Relaxed structures from a DFT study of Re on Ta's site in Ta3N5 (Cmcm)

They can include metastable forms and reference structures, such as a clean host or a free molecule. Learned potentials proposed many of the starting structures, and made any amorphous part.

A periodic cell (N50ReTa29, charge +1, net moment 1 μB), relaxed in HSE06 with forces of up to 0.24 eV/Å left:
80
Lattice="0 -10.2616 0 0 0 10.2984 -9.6807 -5.1308 0" pbc="T T T"
Ta -7.737 -11.644 0.617
Ta -3.872 -11.638 0.605
Ta -5.804 -6.509 0.61
Ta -1.938 -6.518 0.619
Ta 0.001 -1.373 0.616
N -5.81 -12.25 0.759
N -7.751 -7.125 0.765
N -3.873 -7.119 0.758
N 0 -7.127 0.763
N -1.935 -1.99 0.764
N -7.728 -9.787 1.221
N -3.855 -9.789 1.212
N -0.002 -9.792 1.231
N -5.826 -4.659 1.21
N -1.953 -4.659 1.216
N -7.751 -12.691 2.565
Ta -7.717 -8.259 2.576
Ta -3.874 -8.261 2.577
Ta -0.015 -8.24 2.588
N -5.804 -7.589 2.57
N -1.938 -7.562 2.568
Ta -5.835 -3.131 2.578
Ta -1.987 -3.13 2.573
N -3.886 -2.457 2.573
N -0.005 -2.394 2.601
N -7.757 -9.775 3.936
N -3.881 -9.793 3.926
N -5.81 -4.664 3.925
N -1.926 -4.643 3.932
N -0.004 -9.755 3.993
N -5.824 -12.257 4.39
N -7.736 -7.095 4.379
N -3.858 -7.122 4.388
N -0.001 -7.11 4.376
Ta -9.674 -6.538 4.402
N -1.946 -1.97 4.381
Ta -7.766 -11.637 4.53
Ta -3.888 -11.641 4.533
Ta -5.785 -6.51 4.541
Ta -1.911 -6.501 4.53
Re 0 -8.987 5.845
Ta -7.742 -8.872 5.762
Ta -3.849 -8.899 5.758
Ta -5.834 -3.769 5.757
Ta -1.937 -3.74 5.765
N -7.789 -13.455 5.891
N -5.802 -8.3 5.915
N -1.881 -8.323 5.891
N -9.675 -8.163 5.904
N -3.87 -3.168 5.911
N -3.863 -10.751 6.361
N -7.766 -10.738 6.357
N -5.801 -5.622 6.363
N -1.905 -5.609 6.36
N -9.676 -5.475 6.462
N -9.672 -12.997 7.671
N -5.82 -12.957 7.7
Ta -7.734 -12.268 7.71
Ta -3.867 -12.286 7.713
N -7.735 -7.828 7.73
N -3.844 -7.824 7.702
Ta -5.78 -7.156 7.721
Ta -1.913 -7.136 7.712
N -1.931 -2.698 7.723
Ta -9.662 -7.194 7.806
N -7.744 -10.75 9.073
N -3.864 -10.754 9.075
N -9.673 -5.625 9.076
N -5.811 -5.624 9.076
N -1.928 -5.618 9.078
N -7.752 -13.411 9.524
N -9.676 -8.302 9.53
N -5.79 -8.3 9.524
N -1.919 -8.284 9.524
N -3.881 -3.167 9.523
Ta -7.718 -8.908 9.687
Ta -3.856 -8.902 9.68
Ta 0 -8.889 9.709
Ta -5.821 -3.769 9.679
Ta -1.96 -3.771 9.686

A periodic cell (N50ReTa29, net moment 2 μB), relaxed in HSE06 with forces of up to 0.13 eV/Å left:
80
Lattice="0 -10.2616 0 0 0 10.2984 -9.6807 -5.1308 0" pbc="T T T"
Ta -7.737 -11.63 0.614
Ta -3.873 -11.632 0.611
Ta -9.679 -6.497 0.625
Ta -5.804 -6.503 0.612
Ta -1.939 -6.501 0.617
N -5.809 -12.239 0.763
N -7.748 -7.109 0.764
N -3.876 -7.109 0.761
N -0.001 -7.1 0.762
N -1.938 -1.979 0.765
N -7.744 -9.775 1.218
N -3.874 -9.781 1.214
N -0.006 -9.78 1.232
N -5.814 -4.651 1.214
N -1.944 -4.646 1.217
Ta -0.016 -8.232 2.548
N -7.748 -12.692 2.566
Ta -3.888 -8.253 2.576
Ta -7.756 -8.25 2.578
N -5.811 -7.571 2.574
N -1.943 -7.563 2.565
Ta -5.825 -3.121 2.577
Ta -1.955 -3.118 2.579
N -3.881 -2.438 2.577
N -0.006 -2.433 2.583
N -7.747 -9.783 3.933
N -3.866 -9.786 3.929
N -5.821 -4.657 3.928
N -1.94 -4.652 3.931
N 0.001 -9.771 3.952
N -5.819 -12.253 4.39
N -7.743 -7.11 4.389
N -3.865 -7.119 4.39
N -0.002 -7.102 4.37
N -1.941 -1.982 4.39
Ta -7.757 -11.636 4.53
Ta -3.876 -11.637 4.533
Ta -9.674 -6.513 4.545
Ta -5.799 -6.506 4.535
Ta -1.922 -6.5 4.531
Re -0.006 -8.918 5.718
Ta -7.735 -8.887 5.767
Ta -3.842 -8.889 5.768
Ta -5.841 -3.76 5.768
Ta -1.944 -3.754 5.77
N -7.798 -13.44 5.911
N -9.676 -8.279 5.912
N -5.791 -8.301 5.918
N -1.874 -8.313 5.912
N -3.882 -3.164 5.913
N -7.742 -10.747 6.36
N -3.862 -10.745 6.363
N -9.668 -5.589 6.37
N -5.811 -5.617 6.363
N -1.93 -5.618 6.359
N -5.816 -12.962 7.708
Ta -7.749 -12.271 7.723
Ta -3.866 -12.28 7.714
N -7.735 -7.818 7.719
N -3.85 -7.829 7.711
Ta -9.664 -7.133 7.723
Ta -5.784 -7.15 7.719
Ta -1.898 -7.137 7.73
N -1.932 -2.688 7.716
N -9.674 -12.949 7.755
N -7.744 -10.74 9.076
N -3.87 -10.744 9.076
N -9.676 -5.607 9.087
N -5.801 -5.614 9.077
N -1.924 -5.609 9.077
N -7.738 -13.411 9.543
N -9.677 -8.276 9.525
N -5.803 -8.284 9.527
N -1.934 -8.281 9.542
N -3.87 -3.153 9.526
Ta -7.746 -8.887 9.681
Ta -3.871 -8.891 9.678
Ta 0 -8.886 9.664
Ta -5.81 -3.761 9.679
Ta -1.937 -3.755 9.682

A periodic cell (N50ReTa29, charge -1, net moment 3 μB), relaxed in HSE06 with forces of up to 0.11 eV/Å left:
80
Lattice="0 -10.2616 0 0 0 10.2984 -9.6807 -5.1308 0" pbc="T T T"
Ta -7.743 -11.631 0.611
Ta -3.866 -11.637 0.61
Ta -9.678 -6.5 0.619
Ta -5.808 -6.51 0.613
Ta -1.928 -6.501 0.611
N -5.807 -12.24 0.763
N -7.748 -7.109 0.765
N -3.874 -7.11 0.761
N 0 -7.106 0.752
N -1.936 -1.977 0.767
N -7.753 -9.784 1.219
N -3.875 -9.784 1.214
N -0.002 -9.779 1.224
N -5.808 -4.654 1.213
N -1.932 -4.652 1.218
N -7.746 -12.69 2.575
Ta -7.768 -8.254 2.575
Ta -0.012 -8.256 2.582
Ta -3.887 -8.249 2.571
N -5.815 -7.575 2.57
N -1.939 -7.561 2.571
Ta -5.817 -3.117 2.574
Ta -1.937 -3.121 2.578
N -3.87 -2.443 2.572
N -0.002 -2.445 2.572
N -7.743 -9.785 3.936
N -3.875 -9.788 3.922
N -0.002 -9.76 3.918
N -5.806 -4.655 3.922
N -1.939 -4.655 3.936
N -5.799 -12.247 4.374
N -7.751 -7.1 4.38
N -3.884 -7.116 4.371
N -0.002 -7.089 4.404
N -1.929 -1.973 4.382
Ta -7.739 -11.647 4.543
Ta -3.861 -11.638 4.532
Ta -5.814 -6.503 4.534
Ta -1.941 -6.515 4.546
Ta -9.674 -6.455 4.57
Ta -7.746 -8.896 5.762
Ta -3.872 -8.897 5.755
Re -0.001 -8.837 5.757
Ta -5.809 -3.769 5.761
Ta -1.932 -3.76 5.761
N -7.71 -13.423 5.906
N -9.675 -8.295 5.912
N -5.814 -8.277 5.913
N -1.969 -8.289 5.913
N -3.861 -3.149 5.91
N -7.724 -10.747 6.372
N -3.872 -10.749 6.363
N -9.674 -5.609 6.394
N -5.799 -5.619 6.366
N -1.951 -5.615 6.37
N -5.794 -12.963 7.722
N -9.676 -12.943 7.728
Ta -7.731 -12.288 7.709
Ta -3.855 -12.279 7.715
N -7.738 -7.841 7.731
N -3.882 -7.837 7.727
Ta -1.924 -7.159 7.708
Ta -9.671 -7.11 7.694
Ta -5.802 -7.149 7.72
N -1.932 -2.698 7.724
N -7.74 -10.745 9.076
N -3.868 -10.744 9.078
N -9.678 -5.606 9.092
N -5.806 -5.612 9.08
N -1.935 -5.615 9.075
N -7.737 -13.419 9.531
N -5.81 -8.286 9.54
N -1.937 -8.287 9.53
N -3.865 -3.154 9.535
N 0.001 -3.15 9.539
Ta -7.758 -8.889 9.67
Ta -3.879 -8.89 9.678
Ta 0 -8.888 9.673
Ta -5.806 -3.759 9.681
Ta -1.927 -3.764 9.675

A periodic cell (N50ReTa29, charge -2), relaxed in HSE06 with forces of up to 0.11 eV/Å left:
80
Lattice="0 -10.2616 0 0 0 10.2984 -9.6807 -5.1308 0" pbc="T T T"
Ta -7.738 -11.625 0.6
Ta -3.866 -11.632 0.609
Ta -5.804 -6.509 0.615
Ta -1.931 -6.499 0.606
Ta -9.677 -6.473 0.652
N -9.68 -12.212 0.75
N -5.803 -12.242 0.765
N -7.744 -7.1 0.773
N -3.877 -7.113 0.759
N -1.941 -1.968 0.777
N -9.654 -14.883 1.198
N -7.737 -9.779 1.223
N -3.88 -9.781 1.217
N -5.807 -4.651 1.219
N -1.949 -4.648 1.22
N -7.729 -12.683 2.574
Ta -7.784 -8.248 2.583
Ta -3.892 -8.25 2.583
Ta -0.013 -8.196 2.581
N -5.809 -7.559 2.578
N -1.955 -7.554 2.56
Ta -5.812 -3.116 2.583
Ta -1.922 -3.116 2.592
N -0.004 -2.511 2.553
N -3.875 -2.424 2.586
N -0.042 -9.807 3.747
N -7.714 -9.781 3.938
N -3.863 -9.79 3.927
N -5.814 -4.658 3.928
N -1.977 -4.654 3.936
N -5.81 -12.263 4.398
N -7.753 -7.082 4.4
N -3.873 -7.127 4.391
N -0.003 -6.997 4.355
N -1.927 -1.965 4.406
Ta -7.746 -11.635 4.539
Ta -3.864 -11.642 4.53
Ta -5.811 -6.506 4.538
Ta -1.935 -6.502 4.548
Ta -9.672 -6.416 4.704
Re -0.003 -8.94 5.453
Ta -7.739 -8.895 5.77
Ta -3.833 -8.899 5.781
Ta -5.843 -3.764 5.783
Ta -1.936 -3.757 5.774
N -7.802 -13.478 5.913
N -1.879 -8.353 5.923
N -9.673 -8.348 5.908
N -5.794 -8.292 5.918
N -3.877 -3.163 5.909
N -7.716 -10.754 6.373
N -3.875 -10.752 6.366
N -5.806 -5.619 6.37
N -1.945 -5.623 6.372
N -9.666 -5.586 6.488
N -5.811 -12.973 7.704
Ta -7.77 -12.294 7.695
Ta -3.869 -12.289 7.715
N -3.865 -7.852 7.714
N -7.726 -7.841 7.731
Ta -5.794 -7.157 7.719
Ta -1.879 -7.163 7.7
Ta -9.674 -7.092 7.685
N -1.943 -2.699 7.717
N -9.674 -12.884 7.791
N -7.737 -10.74 9.079
N -3.87 -10.744 9.076
N -5.798 -5.613 9.079
N -1.938 -5.611 9.076
N -0.015 -0.488 9.12
N -7.729 -13.42 9.539
N -5.806 -8.277 9.539
N -1.941 -8.29 9.541
N 0 -3.166 9.55
N -3.87 -3.148 9.531
Ta -9.68 -14.022 9.65
Ta -7.767 -8.884 9.674
Ta -3.874 -8.886 9.678
Ta -5.811 -3.761 9.687
Ta -1.92 -3.761 9.681

A periodic cell (N50ReTa29, charge -3, net moment 1 μB), relaxed in HSE06 with forces of up to 0.14 eV/Å left:
80
Lattice="0 -10.2616 0 0 0 10.2984 -9.6807 -5.1308 0" pbc="T T T"
Ta -7.746 -11.616 0.611
Ta -3.864 -11.626 0.614
Ta -5.803 -6.501 0.619
Ta -1.922 -6.489 0.616
N -9.679 -12.204 0.736
Ta -9.676 -6.467 0.653
N -5.803 -12.232 0.766
N -7.742 -7.091 0.778
N -3.876 -7.104 0.761
N -1.94 -1.959 0.782
N -9.665 -14.876 1.186
N -7.737 -9.772 1.232
N -3.88 -9.772 1.221
N -5.805 -4.642 1.222
N -1.942 -4.64 1.227
N -7.725 -12.659 2.573
Ta -7.786 -8.238 2.593
Ta -3.886 -8.233 2.59
Ta -0.013 -8.218 2.602
N -5.81 -7.546 2.58
N -1.958 -7.521 2.562
Ta -5.814 -3.1 2.589
Ta -1.92 -3.104 2.599
N -0.002 -2.499 2.555
N -3.869 -2.415 2.583
N -0.037 -9.785 3.72
N -7.715 -9.774 3.944
N -3.866 -9.777 3.923
N -5.808 -4.645 3.926
N -1.978 -4.647 3.942
N -5.798 -12.248 4.39
N -7.754 -7.061 4.404
N -3.88 -7.115 4.39
N -0.001 -6.991 4.368
N -1.925 -1.948 4.408
Ta -3.858 -11.625 4.539
Ta -5.816 -6.492 4.541
Ta -7.75 -11.645 4.554
Ta -1.93 -6.509 4.562
Ta -9.669 -6.361 4.702
Re -9.677 -14.076 5.525
Ta -7.748 -8.888 5.764
Ta -3.845 -8.878 5.779
Ta -5.832 -3.75 5.781
Ta -1.931 -3.751 5.763
N -7.76 -13.442 5.905
N -9.674 -8.343 5.913
N -5.806 -8.272 5.917
N -1.918 -8.316 5.918
N -3.868 -3.146 5.912
N -7.705 -10.741 6.382
N -3.869 -10.741 6.373
N -5.803 -5.609 6.376
N -1.951 -5.61 6.382
N -9.664 -5.569 6.525
N -5.802 -12.963 7.717
Ta -7.759 -12.291 7.693
Ta -3.857 -12.28 7.716
N -7.724 -7.853 7.748
N -3.878 -7.845 7.718
Ta -1.89 -7.163 7.695
Ta -9.671 -7.09 7.681
Ta -5.801 -7.149 7.717
N -1.944 -2.7 7.73
N -9.673 -12.891 7.767
N -7.736 -10.734 9.082
N -3.866 -10.735 9.081
N -5.802 -5.603 9.083
N -1.942 -5.603 9.079
N -0.005 -0.485 9.125
N -7.728 -13.414 9.536
N -5.806 -8.269 9.547
N -1.944 -8.284 9.534
N -3.868 -3.139 9.54
Ta 0 -8.886 9.646
N 0.001 -3.164 9.562
Ta -7.767 -8.879 9.675
Ta -3.877 -8.878 9.687
Ta -5.81 -3.751 9.691
Ta -1.918 -3.757 9.681

A periodic cell (N50ReTa29, charge -4), relaxed in HSE06 with forces of up to 0.15 eV/Å left:
80
Lattice="0 -10.2616 0 0 0 10.2984 -9.6807 -5.1308 0" pbc="T T T"
Ta -7.737 -11.653 0.613
Ta -3.843 -11.641 0.623
Ta -9.67 -6.496 0.644
Ta -5.822 -6.505 0.623
Ta -1.931 -6.514 0.592
N -0.002 -7.104 0.745
N -5.79 -12.239 0.762
N -7.748 -7.106 0.76
N -3.886 -7.107 0.764
N -1.929 -1.98 0.759
N -7.752 -9.795 1.214
N -3.881 -9.788 1.217
N -5.796 -4.657 1.219
N -1.933 -4.664 1.213
N -9.677 -14.93 1.27
N -0.004 -2.474 2.547
N -7.721 -12.733 2.564
Ta -7.777 -8.27 2.604
Ta -0.017 -8.273 2.617
Ta -3.901 -8.243 2.581
N -5.838 -7.564 2.561
N -1.959 -7.619 2.575
Ta -5.807 -3.11 2.581
Ta -1.918 -3.136 2.594
N -3.847 -2.417 2.561
N -3.935 -9.783 3.922
N -5.763 -4.652 3.921
N -1.996 -4.636 3.946
N -7.69 -9.763 3.95
N -0.005 -9.617 4.021
N -9.673 -11.933 4.204
N -5.762 -12.247 4.35
N -3.917 -7.104 4.342
N -7.776 -7.046 4.373
N -1.909 -1.922 4.376
Ta -3.859 -11.625 4.53
Ta -5.81 -6.492 4.54
Ta -7.771 -11.714 4.641
Ta -1.903 -6.586 4.623
Ta -9.674 -6.335 4.661
Ta -7.766 -8.884 5.727
Ta -1.916 -3.755 5.716
Ta -3.921 -8.889 5.768
Re -0.004 -8.351 5.768
Ta -5.766 -3.754 5.76
N -7.631 -13.482 5.865
N -2.052 -8.352 5.851
N -9.68 -8.245 5.916
N -5.857 -8.243 5.916
N -3.82 -3.115 5.92
N -7.722 -10.721 6.397
N -3.91 -10.74 6.373
N -5.748 -5.609 6.37
N -1.956 -5.594 6.391
N -9.675 -5.519 6.414
Ta -7.8 -12.34 7.642
Ta -1.854 -7.219 7.611
Ta -3.854 -12.276 7.732
N -3.892 -7.86 7.741
N -7.75 -7.794 7.75
Ta -5.804 -7.148 7.734
Ta -9.672 -7.038 7.698
N -9.665 -13.152 7.818
N -5.784 -12.985 7.751
N -1.92 -2.656 7.752
N -7.762 -10.767 9.066
N -3.858 -10.742 9.077
N -9.677 -5.608 9.123
N -5.81 -5.611 9.079
N -1.906 -5.637 9.064
N -9.676 -8.308 9.548
N -5.819 -8.292 9.541
N -3.852 -3.159 9.546
N -7.721 -13.422 9.573
N -1.952 -8.292 9.556
Ta -7.771 -8.916 9.664
Ta -3.876 -8.882 9.674
Ta -0.002 -8.854 9.695
Ta -1.909 -3.786 9.657
Ta -5.806 -3.747 9.668

A periodic cell (N50ReTa29, charge -2, net moment 2 μB), relaxed in HSE06 with forces of up to 0.14 eV/Å left:
80
Lattice="0 -10.2616 0 0 0 10.2984 -9.6807 -5.1308 0" pbc="T T T"
Ta -7.749 -11.627 0.604
Ta -3.867 -11.635 0.611
Ta -5.806 -6.508 0.614
Ta -1.922 -6.5 0.604
N -0.001 -7.09 0.738
Ta -9.678 -6.479 0.65
N -5.807 -12.241 0.762
N -7.744 -7.104 0.772
N -3.875 -7.112 0.758
N -1.94 -1.971 0.774
N -9.67 -14.888 1.196
N -7.745 -9.782 1.225
N -3.876 -9.78 1.215
N -5.806 -4.651 1.215
N -1.941 -4.65 1.222
N -7.735 -12.673 2.575
Ta -7.788 -8.244 2.588
Ta -3.891 -8.239 2.576
Ta -0.014 -8.226 2.6
N -5.815 -7.559 2.58
N -1.952 -7.538 2.57
Ta -5.813 -3.107 2.578
Ta -1.921 -3.111 2.59
N -0.004 -2.488 2.561
N -3.869 -2.427 2.582
N -0.039 -9.779 3.76
N -7.731 -9.776 3.94
N -3.873 -9.786 3.919
N -5.806 -4.655 3.92
N -1.958 -4.649 3.936
N -5.799 -12.252 4.381
N -7.764 -7.071 4.406
N -3.884 -7.119 4.382
N -0.002 -7.035 4.401
N -1.92 -1.956 4.408
Ta -7.746 -11.643 4.537
Ta -3.86 -11.635 4.538
Ta -5.817 -6.504 4.537
Ta -1.935 -6.51 4.54
Ta -9.674 -6.37 4.674
Re -9.677 -14.083 5.625
Ta -7.752 -8.895 5.768
Ta -3.858 -8.893 5.756
Ta -5.819 -3.765 5.76
Ta -1.926 -3.76 5.764
N -7.744 -13.448 5.879
N -9.676 -8.356 5.921
N -5.806 -8.279 5.911
N -1.931 -8.32 5.888
N -3.868 -3.148 5.91
N -7.704 -10.752 6.37
N -3.871 -10.748 6.369
N -5.798 -5.618 6.369
N -1.966 -5.623 6.368
N -9.671 -5.599 6.525
N -5.805 -12.976 7.71
N -9.672 -12.93 7.73
Ta -7.754 -12.297 7.693
Ta -3.861 -12.288 7.713
N -7.727 -7.85 7.736
N -3.87 -7.848 7.713
Ta -5.793 -7.158 7.715
Ta -1.895 -7.169 7.691
Ta -9.671 -7.127 7.698
N -1.943 -2.708 7.727
N -7.742 -10.746 9.072
N -3.872 -10.745 9.078
N -5.803 -5.614 9.078
N -1.93 -5.615 9.069
N -0.002 -0.496 9.123
N -7.734 -13.421 9.526
N -5.805 -8.282 9.539
N -1.938 -8.29 9.524
N -3.869 -3.151 9.535
N -9.679 -8.303 9.555
Ta -9.68 -14.033 9.653
Ta -7.763 -8.892 9.679
Ta -3.876 -8.889 9.677
Ta -5.808 -3.761 9.681
Ta -1.922 -3.767 9.681

A periodic cell (N50ReTa29, charge -1, net moment 1 μB), relaxed in HSE06 with forces of up to 0.14 eV/Å left:
80
Lattice="0 -10.2616 0 0 0 10.2984 -9.6807 -5.1308 0" pbc="T T T"
Ta -7.736 -11.623 0.598
Ta -3.87 -11.63 0.612
Ta -5.804 -6.505 0.614
Ta -1.936 -6.497 0.602
N -0.001 -7.082 0.743
Ta -9.678 -6.471 0.654
N -5.807 -12.24 0.764
N -7.745 -7.102 0.772
N -3.876 -7.111 0.76
N -1.941 -1.97 0.775
N -9.661 -14.881 1.213
N -7.742 -9.776 1.222
N -3.877 -9.779 1.215
N -5.809 -4.649 1.215
N -1.948 -4.645 1.218
N -7.739 -12.681 2.572
Ta -7.784 -8.242 2.584
Ta -3.893 -8.247 2.579
Ta -0.014 -8.189 2.555
N -5.811 -7.559 2.583
N -1.95 -7.548 2.565
Ta -5.814 -3.115 2.578
Ta -1.927 -3.11 2.589
N -0.006 -2.485 2.567
N -3.879 -2.426 2.588
N -0.047 -9.776 3.799
N -7.733 -9.779 3.935
N -3.866 -9.79 3.925
N -5.812 -4.66 3.925
N -1.955 -4.652 3.931
N -5.818 -12.261 4.399
N -7.759 -7.082 4.406
N -3.868 -7.127 4.398
N -0.003 -7.053 4.38
N -1.928 -1.965 4.411
Ta -7.75 -11.629 4.522
Ta -3.871 -11.641 4.532
Ta -5.809 -6.508 4.535
Ta -1.931 -6.496 4.526
Ta -9.676 -6.418 4.676
Re -0.002 -8.959 5.559
Ta -7.742 -8.89 5.773
Ta -3.841 -8.899 5.772
Ta -5.833 -3.767 5.771
Ta -1.933 -3.757 5.774
N -7.814 -13.483 5.898
N -1.86 -8.362 5.906
N -9.675 -8.347 5.911
N -5.791 -8.299 5.915
N -3.88 -3.166 5.91
N -7.717 -10.756 6.36
N -3.877 -10.752 6.367
N -5.804 -5.621 6.368
N -1.952 -5.629 6.358
N -9.66 -5.602 6.487
N -5.817 -12.976 7.698
Ta -7.765 -12.282 7.704
Ta -3.871 -12.289 7.716
N -7.729 -7.833 7.726
N -3.852 -7.847 7.705
Ta -5.784 -7.158 7.717
Ta -1.879 -7.15 7.71
Ta -9.668 -7.122 7.708
N -1.938 -2.699 7.717
N -9.671 -12.901 7.779
N -7.737 -10.739 9.072
N -3.872 -10.746 9.077
N -5.797 -5.615 9.077
N -1.931 -5.608 9.071
N -0.01 -0.493 9.119
N -7.732 -13.415 9.537
N -9.678 -8.291 9.547
N -5.802 -8.278 9.533
N -1.936 -8.286 9.538
N -3.871 -3.148 9.529
Ta -9.679 -14.028 9.651
Ta -7.758 -8.882 9.682
Ta -3.87 -8.888 9.674
Ta -5.811 -3.762 9.68
Ta -1.927 -3.755 9.685

A periodic cell (N50ReTa29, charge +2), relaxed in DD-RSH-CAM with forces of up to 0.18 eV/Å left:
80
Lattice="0 -10.2616 0 0 0 10.2984 -9.6807 -5.1308 0" pbc="T T T"
Ta -7.713 -11.635 0.612
Ta -3.872 -11.629 0.604
Ta -9.678 -6.484 0.63
Ta -5.804 -6.5 0.604
Ta -1.964 -6.502 0.615
N -5.801 -12.245 0.763
N -7.752 -7.117 0.773
N -3.881 -7.116 0.761
N -0.002 -7.098 0.756
N -1.93 -1.985 0.774
N -7.708 -9.78 1.217
N -3.851 -9.784 1.207
N -0.002 -9.772 1.241
N -5.832 -4.655 1.206
N -1.979 -4.648 1.217
Ta -0.009 -8.18 2.498
N -7.744 -12.694 2.556
Ta -7.694 -8.261 2.567
Ta -3.867 -8.268 2.578
N -5.794 -7.584 2.582
N -1.944 -7.557 2.554
Ta -5.835 -3.137 2.575
Ta -2.005 -3.129 2.57
N -3.893 -2.456 2.581
N -0.001 -2.402 2.613
N -7.754 -9.767 3.934
N -3.879 -9.795 3.93
N -5.805 -4.665 3.928
N -1.92 -4.636 3.934
N -9.674 -14.88 4.017
N -0.001 -7.102 4.328
N -5.844 -12.268 4.405
N -7.728 -7.102 4.386
N -3.841 -7.137 4.407
Ta -9.679 -6.612 4.395
N -1.958 -1.966 4.385
Ta -7.777 -11.612 4.522
Ta -3.908 -11.64 4.534
Ta -5.769 -6.508 4.531
Ta -1.899 -6.481 4.518
Re -0.005 -9.023 5.72
Ta -7.736 -8.87 5.773
Ta -3.857 -8.906 5.772
Ta -5.83 -3.776 5.769
Ta -1.946 -3.736 5.777
N -7.854 -13.481 5.906
N -1.82 -8.354 5.897
N -5.797 -8.314 5.918
N -9.677 -8.129 5.9
N -3.88 -3.184 5.916
N -1.897 -5.609 6.347
N -3.878 -10.756 6.362
N -7.788 -10.741 6.352
N -5.81 -5.627 6.361
N -0.003 -0.306 6.499
N -5.838 -12.959 7.684
N -9.676 -12.941 7.747
Ta -3.882 -12.285 7.721
Ta -7.763 -12.25 7.729
N -7.737 -7.824 7.726
N -3.832 -7.827 7.684
Ta -5.771 -7.153 7.721
Ta -1.888 -7.113 7.731
N -1.936 -2.694 7.724
Ta -9.665 -7.187 7.833
N -3.866 -10.751 9.076
N -7.738 -10.736 9.079
N -9.674 -5.615 9.092
N -5.806 -5.619 9.077
N -1.93 -5.604 9.077
N -7.747 -13.401 9.538
N -9.678 -8.289 9.53
N -5.789 -8.291 9.518
N -1.929 -8.27 9.537
N -3.885 -3.159 9.518
Ta -7.713 -8.891 9.688
Ta -3.858 -8.897 9.676
Ta -0.001 -8.867 9.67
Ta -5.824 -3.764 9.674
Ta -1.967 -3.76 9.689

A periodic cell (N50ReTa29, charge +1, net moment 1 μB), relaxed in DD-RSH-CAM with forces of up to 0.23 eV/Å left:
80
Lattice="0 -10.2616 0 0 0 10.2984 -9.6807 -5.1308 0" pbc="T T T"
Ta -7.737 -11.65 0.619
Ta -3.871 -11.641 0.606
Ta -9.677 -6.51 0.618
Ta -5.802 -6.508 0.609
Ta -1.937 -6.513 0.617
N -5.809 -12.253 0.761
N -7.748 -7.125 0.765
N -3.871 -7.12 0.759
N -0.001 -7.128 0.765
N -1.933 -1.994 0.766
N -7.726 -9.792 1.217
N -3.854 -9.791 1.208
N -0.002 -9.797 1.226
N -5.825 -4.66 1.21
N -1.953 -4.658 1.22
N -7.75 -12.695 2.567
Ta -7.712 -8.262 2.572
Ta -3.871 -8.264 2.574
Ta -0.013 -8.245 2.589
N -5.801 -7.591 2.569
N -1.935 -7.565 2.566
Ta -5.835 -3.134 2.579
Ta -1.988 -3.131 2.577
N -3.885 -2.459 2.574
N -0.002 -2.395 2.602
N -7.755 -9.773 3.933
N -3.88 -9.792 3.925
N -5.808 -4.664 3.926
N -1.925 -4.643 3.934
N -0.002 -9.757 3.993
N -5.824 -12.257 4.389
N -7.734 -7.098 4.375
N -3.857 -7.125 4.385
N 0 -7.105 4.368
Ta -9.675 -6.537 4.389
N -1.948 -1.968 4.38
Ta -7.766 -11.633 4.53
Ta -3.889 -11.639 4.534
Ta -5.783 -6.51 4.54
Ta -1.909 -6.501 4.529
Ta -7.744 -8.874 5.761
Ta -3.85 -8.899 5.757
Ta -5.836 -3.768 5.758
Ta -1.937 -3.736 5.765
N -7.791 -13.449 5.892
Re -0.002 -8.994 5.855
N -5.805 -8.299 5.916
N -1.882 -8.319 5.889
N -9.675 -8.152 5.907
N -3.87 -3.165 5.914
N -7.767 -10.738 6.359
N -3.865 -10.749 6.362
N -5.804 -5.621 6.361
N -1.908 -5.605 6.357
N -9.678 -5.466 6.476
N -9.674 -12.991 7.666
N -5.822 -12.955 7.701
Ta -7.737 -12.267 7.711
Ta -3.87 -12.283 7.715
N -7.736 -7.827 7.73
N -3.846 -7.822 7.7
Ta -5.781 -7.153 7.72
Ta -1.914 -7.134 7.706
N -1.934 -2.697 7.727
Ta -9.663 -7.2 7.819
N -3.864 -10.752 9.077
N -7.744 -10.749 9.078
N -9.674 -5.625 9.08
N -5.81 -5.623 9.076
N -1.929 -5.62 9.075
N -7.753 -13.413 9.523
N -9.678 -8.307 9.529
N -5.79 -8.299 9.521
N -1.918 -8.281 9.521
N -3.882 -3.168 9.521
Ta -7.717 -8.907 9.687
Ta -3.856 -8.899 9.678
Ta 0.001 -8.886 9.709
Ta -5.822 -3.77 9.679
Ta -1.964 -3.779 9.688
